{"compound": "Rb4HfS4", "space_group": "I-42m, #121", "system": "at 2 GPa", "method": "DFT-HSE06", "a [Å]": 7.636, "lattice parameter c [Å]": 11.39, "mass density [g/cc]": 3.244, "mean nearest-neighbour (NN) spacing [Å]": 2.714, "minimum first-shell coordination distance d_min of Rb [Å]": 3.113, "maximum distance from Rb to its first-shell neighbors [Å]": 3.137}
{"compound": "Ca2Pd4AgSb3", "space_group": "P-4m2, #115", "method": "DFT-r2SCAN", "a [Å]": 4.496, "lattice parameter c [Å]": 10.81, "mass density [g/cc]": 7.438, "mean nearest-neighbour (NN) spacing [Å]": 2.767}
{"compound": "Ir2RhCo4Ni", "space_group": "P4/mmm", "method": "DFT-PBEsol", "a [Å]": 3.639, "lattice parameter c [Å]": 7.034, "mass density [g/cc]": 13.94, "mean nearest-neighbour (NN) spacing [Å]": 2.522}
{"compound": "C5H7N11O6", "space_group": "P-1, #2", "system": "at 3 GPa", "method": "rVV10", "a [Å]": 6.340, "lattice constant b [Å]": 7.007, "lattice parameter c [Å]": 11.74, "mass density [g/cc]": 2.072, "mean nearest-neighbour (NN) spacing [Å]": 1.185, "minimum first-shell coordination distance d_min of H [Å]": 1.022, "measured": "C5H7N11O6 (P-1): a = 6.843, b = 7.191, c = 12.012 Å (single crystal, 150 K, single-crystal X-ray diffraction, on the paper's own axes)"}